[DFT-HSE06] rhombohedral LaYSiSe in #160: electronic DOS in a window of about ±0.2 eV centered on the Fermi energy = 0.150 states/eV per atom
[DFT-PBEsol] rhombohedral Zn3Al in #166 (remark: doubtful): electronic DOS in a window of about ±0.2 eV centered on the Fermi energy = 0.262 states/eV per atom, average band velocity magnitude at E_F = 11.68 10⁵ m/s
[DFT-r2SCAN] hcp Co in P63/mmc, +2% uniaxial strain along [1-100], other dimensions held: electronic DOS in a window of about ±0.2 eV centered on the Fermi energy = 0.785 states/eV per atom, degree of spin polarisation around E_F = -67.85 %, maximum site-projected spin moment = 1.854 μ_B, E_strained − E_unstrained = 4.102 meV per atom, σ_uniaxial (tensile > 0) = 5.885 GPa [experiment: unstrained Co (P63/mmc): ordered moment 1.71 μB (powder, for Co)]
[DFT-HSE06] Ti2Ni2Cu2InAl in P-4m2: electronic DOS in a window of about ±0.2 eV centered on the Fermi energy = 0.348 states/eV per atom
[DFT-PBEsol] Mo2RuNi in Cmmm: electronic DOS in a window of about ±0.2 eV centered on the Fermi energy = 0.737 states/eV per atom, average band velocity magnitude at E_F = 4.289 10⁵ m/s, Hill shear modulus = 124.7 GPa, VRH Young's modulus = 326.1 GPa, intraband plasma frequency ω_p (isotropic average) = 6.373 eV, bulk resistivity × MFP, directional mean = 7.266 10⁻¹⁶ Ω m²
[DFT-HSE06] ScNbCo4 in F-43m, +2% biaxial strain in the (110) plane: electronic DOS in a window of about ±0.2 eV centered on the Fermi energy = 0.652 states/eV per atom, E_strained − E_unstrained = 8.978 meV per atom, direction-averaged in-plane stress σ_ip (positive for tension) = 5.671 GPa
[HISS] tetragonal Lu2RuAgC in #123: electronic DOS in a window of about ±0.2 eV centered on the Fermi energy = 0.337 states/eV per atom
[DFT-r2SCAN] Sc3Ir2Sn3 in P-62m: electronic DOS in a window of about ±0.2 eV centered on the Fermi energy = 0.343 states/eV per atom
[TM] Os2S5 in C2/m (remark: doubtful): electronic DOS in a window of about ±0.2 eV centered on the Fermi energy = 0.367 states/eV per atom
[r²SCAN+SOC] trigonal Nb2W3Ta4 in #164: electronic DOS in a window of about ±0.2 eV centered on the Fermi energy = 0.917 states/eV per atom
[HISS] tetragonal Ir5Pt3 in #123: electronic DOS in a window of about ±0.2 eV centered on the Fermi energy = 0.849 states/eV per atom
[SG4] tetragonal Au3GaSb2 in #139, on the lattice of Au3InSb2: electronic DOS in a window of about ±0.2 eV centered on the Fermi energy = 0.420 states/eV per atom
[DFT-PBEsol] cubic VRu2Cd in #225, at 10 GPa: electronic DOS in a window of about ±0.2 eV centered on the Fermi energy = 1.104 states/eV per atom, average band velocity magnitude at E_F = 2.659 10⁵ m/s
[r²SCAN+D3(BJ)-ATM] tetragonal TiZn2Si in #123: electronic DOS in a window of about ±0.2 eV centered on the Fermi energy = 0.272 states/eV per atom, average band velocity magnitude at E_F = 6.673 10⁵ m/s, intraband plasma frequency ω_p (isotropic average) = 5.218 eV, ab-plane unscreened plasma frequency = 5.556 eV, Drude ħω_p (c-axis component) = 4.465 eV, bulk resistivity × MFP, directional mean = 14.70 10⁻¹⁶ Ω m²
[DFT-PBEsol] La2Co3Ge in R-3m: electronic DOS in a window of about ±0.2 eV centered on the Fermi energy = 0.737 states/eV per atom, Hill shear modulus = 24.35 GPa, VRH Young's modulus = 68.43 GPa, C11 = 188.5 GPa, C12 = 65.50 GPa, C13 = 94.30 GPa
[AM05] MoTa3Nb2C3 in P3m1 (remark: doubtful): electronic DOS in a window of about ±0.2 eV centered on the Fermi energy = 0.357 states/eV per atom
[DFT (LDA)] tetragonal Ni8Sn in #139, +3% biaxial strain in the (001) plane: electronic DOS in a window of about ±0.2 eV centered on the Fermi energy = 1.595 states/eV per atom, degree of spin polarisation around E_F = -32.87 %, maximum site-projected spin moment = 0.259 μ_B
[HSEsol] orthorhombic CoCuAg8 in #65 (remark: not the ground state): electronic DOS in a window of about ±0.2 eV centered on the Fermi energy = 0.227 states/eV per atom, degree of spin polarisation around E_F = 1.77 %, maximum site-projected spin moment = 2.062 μ_B
[r²SCAN+rVV10] tetragonal PdNiGe in #129, +0.5% uniaxial strain along [110]: electronic DOS in a window of about ±0.2 eV centered on the Fermi energy = 0.159 states/eV per atom, E_strained − E_unstrained = 0.221 meV per atom, σ_uniaxial (tensile > 0) = 1.062 GPa
[HISS+SOC] WNi4Cu in F-43m: electronic DOS in a window of about ±0.2 eV centered on the Fermi energy = 0.642 states/eV per atom
[DFT-PBEsol] cubic Pt6ZnSb in #225: electronic DOS in a window of about ±0.2 eV centered on the Fermi energy = 0.613 states/eV per atom, Hill shear modulus = 66.60 GPa, VRH Young's modulus = 182.5 GPa, C11 = 300.7 GPa, C12 = 200.5 GPa, C44 = 80.59 GPa
[MS2] SrYGa2 in Amm2 (remark: doubtful: the average over energy may be far from the value at the Fermi level itself, and can even change the other way): electronic DOS in a window of about ±0.2 eV centered on the Fermi energy = 0.634 states/eV per atom
[DFT (LDA)] hexagonal WZrGe2 in #187 (remark: doubtful): electronic DOS in a window of about ±0.2 eV centered on the Fermi energy = 0.529 states/eV per atom
[r²SCAN+rVV10] orthorhombic cobalt monoboride in #62, +3% biaxial strain in the (010) plane: electronic DOS in a window of about ±0.2 eV centered on the Fermi energy = 0.315 states/eV per atom, E_strained − E_unstrained = 21.03 meV per atom, direction-averaged in-plane stress σ_ip (positive for tension) = 14.07 GPa
[r²SCAN+SOC] HfCuGe in P63mc, on the lattice of HfCuSn: electronic DOS in a window of about ±0.2 eV centered on the Fermi energy = 0.339 states/eV per atom
[DFT-PBEsol] Co2Si in Fm-3m, +2% biaxial strain in the (001) plane: electronic DOS in a window of about ±0.2 eV centered on the Fermi energy = 1.438 states/eV per atom, average band velocity magnitude at E_F = 2.965 10⁵ m/s, degree of spin polarisation around E_F = -39.71 %, maximum site-projected spin moment = 0.289 μ_B, E_strained − E_unstrained = 8.654 meV per atom, direction-averaged in-plane stress σ_ip (positive for tension) = 5.760 GPa
[DFT-r2SCAN] trigonal WNbC in #164: electronic DOS in a window of about ±0.2 eV centered on the Fermi energy = 0.374 states/eV per atom, intraband plasma frequency ω_p (isotropic average) = 5.376 eV, ab-plane unscreened plasma frequency = 5.319 eV, Drude ħω_p (c-axis component) = 5.487 eV, bulk resistivity × MFP, directional mean = 11.07 10⁻¹⁶ Ω m², resistivity–mean free path product in the basal plane = 11.01 10⁻¹⁶ Ω m²
[SCAN] cubic VFeCoGa in #216, -0.8% biaxial strain in the (001) plane: electronic DOS in a window of about ±0.2 eV centered on the Fermi energy = 0.524 states/eV per atom, average band velocity magnitude at E_F = 2.048 10⁵ m/s, degree of spin polarisation around E_F = 83.13 %, maximum site-projected spin moment = 0.905 μ_B
[r²SCAN+SOC] BaPdSiGe2 in I4mm, +3% biaxial strain in the (100) plane: electronic DOS in a window of about ±0.2 eV centered on the Fermi energy = 0.366 states/eV per atom, E_strained − E_unstrained = 12.97 meV per atom, direction-averaged in-plane stress σ_ip (positive for tension) = 3.077 GPa
[DFT-PBEsol] rhombohedral LaRuGe2 in #166: electronic DOS in a window of about ±0.2 eV centered on the Fermi energy = 0.669 states/eV per atom, average band velocity magnitude at E_F = 4.052 10⁵ m/s, C11 = 203.2 GPa, C12 = 121.4 GPa, C13 = 77.24 GPa, C33 = 134.6 GPa
[DFT-PBEsol] rhombohedral GeSi3 in #148, +1% uniaxial strain along [0001], other dimensions held: electronic DOS in a window of about ±0.2 eV centered on the Fermi energy = 0.127 states/eV per atom, E_strained − E_unstrained = 0.947 meV per atom, σ_uniaxial (tensile > 0) = 1.646 GPa
[vdW-DF-cx] tetragonal YTiCu2 in #123, on the lattice of YTiRu2: electronic DOS in a window of about ±0.2 eV centered on the Fermi energy = 1.084 states/eV per atom, average band velocity magnitude at E_F = 2.567 10⁵ m/s, degree of spin polarisation around E_F = 29.23 %, maximum site-projected spin moment = 0.369 μ_B